[r2SCAN+rVV10] Al3B3N4P2 (P3m1, trigonal): DOS near EF (about ±0.4 eV) = 0.090 states/eV per atom
[LDA] Sn4Cd2Se3Te3 (P2/m, monoclinic), at 2 GPa: DOS near EF (about ±0.4 eV) = 0.218 states/eV per atom
[GGA-PBEsol] Sn3Ge2Si7 (Cm): DOS near EF (about ±0.4 eV) = 0.123 states/eV per atom
[r²SCAN] HfZrV4 (Cm, monoclinic), on the lattice of ZrTaV4: DOS near EF (about ±0.4 eV) = 1.626 states/eV per atom
[MS2] Cu4Pb2SeSTe4 (Cm, monoclinic): DOS near EF (about ±0.4 eV) = 0.538 states/eV per atom
[LDA] MnPd8 (I4/mmm, tetragonal), no spin: DOS near EF (about ±0.4 eV) = 1.790 states/eV per atom
[GGA-PBEsol] PbNb6S16 (Amm2): DOS near EF (about ±0.4 eV) = 0.353 states/eV per atom
[HISS] Mg3NbIr4 (I41/amd, tetragonal): DOS near EF (about ±0.4 eV) = 0.232 states/eV per atom
[r²SCAN] Co5Ga6 (Immm, orthorhombic), +1% uniaxial strain along [100] (remark: doubtful: the average over energy may be far from the value at the Fermi level itself, and can even change the other way): DOS near EF (about ±0.4 eV) = 0.471 states/eV per atom
[HSE06] Pt7Ni5 (Pmm2, orthorhombic): DOS near EF (about ±0.4 eV) = 0.355 states/eV per atom, spin polarization around the Fermi energy = -10.72 %, largest single-site spin moment (m_max) = 1.326 μB
[r2SCAN+rVV10] SnMo3Se6Te2 (P3m1, trigonal), at 4.5 GPa: DOS near EF (about ±0.4 eV) = 0.550 states/eV per atom
[LDA (VWN)] UAu2Sn (R-3m, rhombohedral): DOS near EF (about ±0.4 eV) = 1.881 states/eV per atom, largest single-site spin moment (m_max) = 1.979 μB
[GGA-PBEsol] Ga2Al4N3As3 (P3m1, trigonal), +0.8% uniaxial strain along [1-100]: DOS near EF (about ±0.4 eV) = 0.105 states/eV per atom, energy relative to the unstrained structure = 0.325 meV/atom, applied uniaxial stress (σ > 0 for tension) = 0.846 GPa
[N12] In6PBi2Sb3 (Cm, monoclinic): DOS near EF (about ±0.4 eV) = 0.106 states/eV per atom
[HSE06] Zr3Bi2Sb (Cmcm, orthorhombic), -1.5% uniaxial strain along [010]: DOS near EF (about ±0.4 eV) = 0.462 states/eV per atom, energy relative to the unstrained structure = 3.016 meV/atom, applied uniaxial stress (σ > 0 for tension) = -2.813 GPa
[HSE06] Pd8Sn2Bi (C2/m, monoclinic), -0.8% uniaxial strain along [100]: DOS near EF (about ±0.4 eV) = 0.335 states/eV per atom, energy relative to the unstrained structure = 0.275 meV/atom, applied uniaxial stress (σ > 0 for tension) = -0.537 GPa
[r²SCAN] SnSeS (P4/mbm, tetragonal), on the lattice of PbSeS: DOS near EF (about ±0.4 eV) = 0.066 states/eV per atom
[HSE06] MnLi4Au (Cmmm, orthorhombic) (remark: not the ground state): DOS near EF (about ±0.4 eV) = 0.351 states/eV per atom, largest single-site spin moment (m_max) = 4.538 μB
[TM] Hf5Se9Te (P3m1, trigonal), +2% biaxial strain in the (0001) plane, other dimensions held: DOS near EF (about ±0.4 eV) = 0.175 states/eV per atom
[SOGGA11] N2Te3O (Cc, monoclinic): DOS near EF (about ±0.4 eV) = 0.208 states/eV per atom
[HISS] TaV2Rh3Ni6 (C2/m), +1.5% biaxial strain in the (100) plane: DOS near EF (about ±0.4 eV) = 0.394 states/eV per atom
[r2SCAN+rVV10] Sn3Si3C4Ge2 (P3m1, trigonal), at 4 GPa: DOS near EF (about ±0.4 eV) = 0.125 states/eV per atom
[GGA-PBEsol] UCu2Si2 (I4/mmm, tetragonal): DOS near EF (about ±0.4 eV) = 1.297 states/eV per atom, largest single-site spin moment (m_max) = 1.929 μB [lab value: ordered moment 2 μB (for U, neutron powder diffraction)]
[GGA-PBEsol] FeAl5 (P-62m, hexagonal), spins alternating (10-11) planes: DOS near EF (about ±0.4 eV) = 0.499 states/eV per atom, largest single-site spin moment (m_max) = 0.000 μB, relative energy vs. the run started from ferromagnetic order = -0.66 meV per Fe atom
[GGA-PBEsol] Ba3Mn2O3S4 (P63, hexagonal), on the lattice of Ba3V2O3S4: DOS near EF (about ±0.4 eV) = 0.390 states/eV per atom, spin polarization around the Fermi energy = 34.75 %, largest single-site spin moment (m_max) = 3.100 μB
[vdW-DF2] WAlS4 (Pmmm, orthorhombic): DOS near EF (about ±0.4 eV) = 0.438 states/eV per atom
[r²SCAN] Sr2YScAg4Zn4 (C2/m), +3.38% shear strain between [001] and [010]: DOS near EF (about ±0.4 eV) = 0.703 states/eV per atom, energy relative to the unstrained structure = 1.506 meV/atom, σ_shear = 0.609 GPa
[MS-B86bl] BaFeO2H (P4/mmm, tetragonal), spins up-up-down: DOS near EF (about ±0.4 eV) = 0.309 states/eV per atom, spin polarization around the Fermi energy = -12.76 %, largest single-site spin moment (m_max) = 3.420 μB
[r²SCAN] Zr2WHf2C5 (R-3m): DOS near EF (about ±0.4 eV) = 0.195 states/eV per atom
[HSE06+D3(BJ)] Hf4ZrS9Te (P3m1, trigonal), +1% biaxial strain in the (0001) plane, other dimensions held: DOS near EF (about ±0.4 eV) = 0.147 states/eV per atom
[LDA (VWN)] Co2PtNi3 (R-3m, rhombohedral): DOS near EF (about ±0.4 eV) = 1.295 states/eV per atom, spin polarization around the Fermi energy = -56.22 %, largest single-site spin moment (m_max) = 1.809 μB
[r²SCAN] Zn4SiGe3As8 (C2, monoclinic): DOS near EF (about ±0.4 eV) = 0.085 states/eV per atom